First-principles data

We ran v2-sregTM on an antimony-on-silicon substitution (SbSi) (next to 3 Co, 5 Sc and 1 Si) in Co2 Sc3 Si3 (#63) (sublattice concentration 1/18) and found that its density of electronic states g(E) within roughly 0.4 eV on either side of the Fermi level is 0.649 states/eV per atom. We ran DFT-LDA on a neutral titanium vacancy (VTi) in ordered Ti₂Ge₀.₅Si₀.₅ (#124) (24-atom simulation cell, with respect to the elemental phases) (remark: doubtful: it includes the strain energy of another functional's geometry) and found that its defect formation energy is 3.95 eV. We ran r²SCAN on Y2AgSn (P4/mmm) and found that its density of electronic states g(E) within roughly 0.4 eV on either side of the Fermi level is 0.721 states/eV per atom. When the (100) surface of La4In2O (I4/mmm) (7.3 Å film) is calculated with HSE, the electron work function is 2.66 eV. We ran HSE on Ca substituting for La in LaVNiP2 (I-4m2) (1 in 5) and found that its density of electronic states g(E) within roughly 0.4 eV on either side of the Fermi level is 0.203 states/eV per atom, its near-EF spin polarization is 70.54 %, its net spin magnetic moment per cell is 8.897 μ_B and its maximum site-projected spin moment is 1.802 μ_B. When a (100)-oriented surface of Ga2 La1 Ni1 Ru1 (#129) (film 6.5 angstroms in thickness) is calculated with HSE, the electron work function is 3.87 eV. When a neutral iron vacancy (VFe) (site 2 of 3) in B6 Fe5 Ni1 (#38) (36 atoms/cell) is calculated with r²SCAN, the density of electronic states g(E) within roughly 0.4 eV on either side of the Fermi level is 0.538 states/eV per atom, the near-EF spin polarization is -36.53 %, the net spin magnetic moment per cell is 21.09 μ_B and the maximum site-projected spin moment is 1.868 μ_B. When chalcopyrite CuBS₂ is calculated with r²SCAN, the a is 4.989 Å and the unit-cell edge length c is 9.031 Å. Measurements on it find a = 5.044, c = 8.947 Å (powder X-ray diffraction). When a (100)-oriented surface of ordered In₀.₆Ga₀.₄As (#5) (film 9.4 angstroms in thickness) is calculated with HSE (remark: doubtful: the cells may differ in a second way, such as a distortion that only some of them made, so their differences needn't come from the stated change), the computed lowest direct bandgap is 1.496 eV. When Pt1 S2 Te2 Ti1 (#1) is calculated with PBEsol+DMFT, the max. long-lived d moment (PM state) is 0.006 μ_B, the largest instantaneous d-electron local moment is 1.507 μ_B and the quasiparticle mass renormalisation is 1.015. We ran r²SCAN on Ag8 Ca3 (#229) and found that its computed HOMO-LUMO energy gap ΔEHL is 0.000 eV. When a titanium-on-scandium substitution (TiSc) in N4 Sc2 Zr3 (#164) (sublattice concentration 1/8) is calculated with r²SCAN, the a is 3.220 Å, the unit-cell edge length c is 13.04 Å, the average distance from the dopant site to its 6 nearest neighbors is 2.227 Å and the lattice volume change on a per-atom basis is -0.895 %. When a neutral Ge vacancy (site 2 of 2) in a sheet of GeAs2 (48-atom cell) is calculated with HSE, the EA is 5.03 eV. When a neutral selenium vacancy (VSe) (site 2 of 4) in Nb2 Se8 Ta1 W1 (#44) (24-atom simulation cell, with respect to the elemental phases) is calculated with vdW-DF (remark: doubtful: it includes the strain energy of another functional's geometry), the defect formation energy is 2.08 eV. We ran DFT-LDA on a neutral silicon vacancy (VSi) (next to 5 Si, 4 Ti and 1 W) in Si8 Ti3 W1 (#21) (24 atoms/cell) and found that its density of electronic states g(E) within roughly 0.4 eV on either side of the Fermi level is 0.390 states/eV per atom. We ran r2SCAN+D3(BJ)-ATM on a (010)-oriented surface of ordered In₀.₄Ga₀.₆P₀.₄Sb₀.₆ (#8) (film 4.2 angstroms in thickness) and found that its EA is 3.61 eV. When F substituting for S in Pb3SSeTe (C2/m) (1 in 6) is calculated with HSE, the computed maximum gap around the Fermi energy is 0.634 eV and the computed HOMO-LUMO energy gap ΔEHL is 0.000 eV. When ordered CdSe₀.₂S₀.₄Te₀.₄ (#8) is calculated with HSE, the enthalpy of formation is -0.66 eV per atom. When a neutral aluminum vacancy (VAl) (next to 4 Ag and 8 Al) in Ag1 Al2 Ti1 (#99) (32 atoms/cell) is calculated with HSE, the density of electronic states g(E) within roughly 0.4 eV on either side of the Fermi level is 0.435 states/eV per atom. We ran r2SCAN+D3(BJ) on a (100)-oriented surface of Cd2 Mg1 O3 (#36) (film 5.3 angstroms in thickness) and found that its valence band maximum below the vacuum level is 5.70 eV. When Te3 Ti1 Zr1 (#11) is calculated with PET-MAD-S 1.6 (machine-learned potential), the volume per atom is 27.2 Å³/atom. We ran GGA-PBEsol on a bismuth-on-silicon substitution (BiSi) (next to 6 Pt and 3 Zr) in Pt4 Si4 Zr3 (#12) (sublattice concentration 1/12) (remark: doubtful: it relaxed to a cell whose proportions differ from the given one's by over 8%) and found that its substitution energy is 3.14 eV. We ran MGGAC on a 2D sheet of S1 Te1 W1 (#160) (1-layer) and found that its reciprocal of the direction-averaged inverse hole effective mass is 3.108 m0. We ran HSE12s on ordered Ta₀.₈Nb₀.₂ (#87) and found that its density of electronic states g(E) within roughly 0.4 eV on either side of the Fermi level is 1.130 states/eV per atom.